Simulation summary

Experimentally, KAlSiO4 (P63) has a volume of 14.35 Å³/atom (diffraction). According to r2SCAN, kalsilite (KAlSiO4) (space group P6_3, no. 173) has a volume per atom of 14.4 A^3/atom.

According to HSE06, ordered Mg1.5Zn1.5N2 (space group Pa-3, no. 205) has a volume per atom of 11.8 A^3/atom.

According to r2SCAN, NiV2S4 (space group C2/m, no. 12) has a volume per atom of 16.1 A^3/atom.

At the r2SCAN+rVV10 level, PdHf2Te2 (space group I4/mmm, no. 139) shows a volume per atom of 23.2 A^3/atom.

In experiments on SnSe (Fm-3m), the volume is 27.27 Å³/atom (diffraction). At the vdW-DF-cx level, beta-tin monoselenide (space group Cmcm, no. 63) shows a volume per atom of 25.9 A^3/atom.

At the r2SCAN level, Li2RhF7 (space group C2/c, no. 15) shows a volume per atom of 13.1 A^3/atom.

At the r2SCAN level, Hf2Zr3GaAl3 (space group P6_3/mcm, no. 193) shows a volume per atom of 19.6 A^3/atom.

According to r2SCAN, LuSeF (space group P4/nmm, no. 129) has a volume per atom of 16.9 A^3/atom.

According to PBE, NpOsPt (space group Cm) has a volume per atom of 18.4 A^3/atom.

According to r2SCAN, La4Al5Si3H4 (space group P1) has a volume per atom of 17.9 A^3/atom.

According to r2SCAN, K2Sr8O9 (space group R-3m, no. 166) has a volume per atom of 19.4 A^3/atom.

At the r2SCAN level, BaBeGe2Te6 (space group P1) shows a volume per atom of 33.3 A^3/atom.